DFT results

DFT (LDA) predicts that a 2D form of CdSn3O4 in No. 38 (1 layer thick) (remark: doubtful) has an electron affinity χ of 3.43 eV. DFT-PBE gives B1 InN (001) (slab thickness = 9.4 Å) (remark: doubtful) a N(E) within ~0.2 eV of EF of 0.082 states/eV per atom. rev-vdW-DF2 predicts that a 2D form of Ga4SeS3 in No. 8 (1 layer thick) has a computed Eg^dir of 2.377 eV. DFT-r2SCAN gives a neutral Pd interstitial in PdTe in P42/m (32-atom cell, Te-rich) (remark: doubtful: it includes the strain energy of another functional's geometry) an E_f of 1.49 eV. DFT-PBEsol predicts that a neutral In vacancy (site 1 of 3) in InAlN2 in Cm (36-atom cell) (remark: doubtful) has a maximum local spin moment of 0.427 μ_B. DFT-PBE predicts that CdZnAl4O8 in C2/m has an electron effective mass of 0.30 m_e. DFT-r2SCAN gives Y4As2S3 in No. 187 a volume per atom of 25.6 Å3/atom. DFT-r2SCAN gives monoclinic Cr3Te4 (001) (slab thickness = 18.4 Å) a workfunction of 4.98 eV. In experiments on Cr3Te4 (C2/m), the work function is 5.49 eV (film, 7 nm, synchrotron photoemission).